[HISS] CoNb (No. 51): volume = 13.8 Å³/atom
[PET-MAD-S 1.6 (machine-learned potential)] Ti2PtPdGa2 (P-6m2): volume = 15.1 Å³/atom
[HSE06 hybrid DFT] Cu2MoRu3 (No. 123): volume = 13.3 Å³/atom
[r2SCAN+rVV10] MgMoSe4 (No. 15), +3% biaxial strain in the (010) plane: volume = 25.2 Å³/atom
[HSE06 hybrid DFT] CaCs2H6Sr (No. 225): volume = 21.3 Å³/atom
[DFT (PBEsol)] zincblende GeSi: volume = 21.2 Å³/atom
[optB88-vdW] AuC2Rb (No. 131): volume = 26.6 Å³/atom
[r2SCAN+SOC] BIn2Ir2 (No. 71), at 1.5 GPa: volume = 15.8 Å³/atom
[r2SCAN meta-GGA] Na2H2SSe (Pm): volume = 18.2 Å³/atom
[DFT-LDA] Cs3Pd2RbTe4 (No. 5), at 1 GPa: volume = 33.7 Å³/atom
[SCAN+rVV10] Ag2In3Ir (No. 10): volume = 18.6 Å³/atom
[HSE06 hybrid DFT] CuNiTe (No. 216): volume = 16.5 Å³/atom
[SG4] Be2S3Te2Zn3 (No. 160): volume = 20.3 Å³/atom
[optB86b-vdW] CaCoGe2Ru (No. 119): volume = 17.2 Å³/atom
[HSE06 hybrid DFT] Sc4SbS4 (I4/m): volume = 21.1 Å³/atom
[MACE-MPA-0 (machine-learned potential)] AsCa2Mg2Sb3Sr2 (No. 8): volume = 30.6 Å³/atom
[BLYP] HfSnW (No. 139): volume = 22.0 Å³/atom
[r2SCAN meta-GGA] O8Si3Sn (No. 71): volume = 8.9 Å³/atom
[HSE06 hybrid DFT] La3RuZn2 (No. 123), -1.6% biaxial strain in the (001) plane: volume = 25.1 Å³/atom
[r2SCAN meta-GGA] GaHf2N (No. 160), at 2.5 GPa: volume = 15.2 Å³/atom
[DFT (PBEsol)] CdSe (R3m): volume = 28.1 Å³/atom; vs experimental value: CdSe (P63mc): volume 28.05 Å³/atom (diffraction)
[GFN1-xTB (tight binding)] AsB4P2Sb (No. 25): volume = 13.3 Å³/atom
[r2SCAN meta-GGA] As2LuO8Sc (No. 82): volume = 10.8 Å³/atom
[rigid-ion Morse (force field)] GeO4Sn (No. 13): volume = 10.5 Å³/atom
[r2SCAN meta-GGA] GaAl3As2Sb2 (P3m1): volume = 26.1 Å³/atom
[WC] CdSc4P4S (R3m): volume = 25.2 Å³/atom
[PET-OMAD-S (machine-learned potential)] Si4C3Ge (P-43m), at 6 GPa: volume = 12.2 Å³/atom
[r2SCAN meta-GGA] AgF3Li2 (No. 71): volume = 10.8 Å³/atom
[PET-MAD-S 1.6 (machine-learned potential)] Al2AsSb (No. 156), -1.2% biaxial strain in the (10-10) plane: volume = 25.8 Å³/atom
[mBEEF] Ag4LaY (No. 216): volume = 22.3 Å³/atom
[r2SCAN meta-GGA] CSiV2 (No. 31): volume = 11.5 Å³/atom
[DFT-LDA] AlIrMgZr (No. 216): volume = 15.9 Å³/atom